crystal	space group	system	method	volume [Å³/atom]	expt.
Na2BaBi3TcO13	#147	-	vdW-DF-cx	16	-
orthorhombic KGdF4	-	-	r²SCAN	14	-
Ag3Al2V3O12	Ia-3d	-	r²SCAN	12	-
LaAg3Sb2S6	R3	-	r²SCAN+rVV10	27	-
SiTeS	#2	-	r²SCAN+D4	30	-
Rb2Nb6P3S6	#189	-	r²SCAN	20	-
NaHf3N4	P63/mmc	-	r²SCAN	12	-
Dy4Mg7Ge6	#12	-	r²SCAN	22	-
Ag8In8AsTe7S7I	#1	no spin	HSEsol	28	-
AgAuSe	#12	-	r²SCAN	22	-
CuTa2Se4	#31	-	r²SCAN	21	-
Ta12Nb12Sn7C12	#187	-	r²SCAN	15	-
ZnNi2O3(O2)	#12	-	r²SCAN	11	-
Nb6Si7As5	#99	-	r²SCAN	16	-
Cs2CdSe2	#72	-	r²SCAN+rVV10	38	-
IrSbS3	#62	-	r²SCAN+rVV10	20	-
CsSc13In12Hf5Se36	#2	-	r²SCAN+rVV10	27	-
FeGaAlSe4	#82	-	r²SCAN	24	-
Th4Mg3Si2	#38	-	r²SCAN	27	-
La3RuIr2In3	P-62m	-	r²SCAN	23	-
Fe5NiAl4	#160	-	r²SCAN	12	-
MgHfSe3	Fddd	-	r²SCAN+rVV10	24	-
La15Cu16AlO48	#8	-	r²SCAN+U	12	-
K2Ba3Bi3	P63/mcm	-	r²SCAN+rVV10	43	-
Na3LiP2O7	C2221	-	r²SCAN+rVV10	11	-
AgZn16Ge8Si8As31	#1	-	r²SCANh	22	-
Ta2WPd	P4/nmm	-	r²SCAN	17	-
GaAsO4	I-4	-	r²SCAN	16	GaAsO4 (P3121): volume = 13.63 Å³/atom (293 K, diffraction)
Sc2TlB3	#164	-	r²SCAN	13	-
Zn16PbGe15Sb32	#81	-	HSEsol	28	-
Ti2Pt3B6	#166	no spin	r²SCAN	10	-
Hg4TeSeS2	I-42m	-	r²SCAN+rVV10	29	-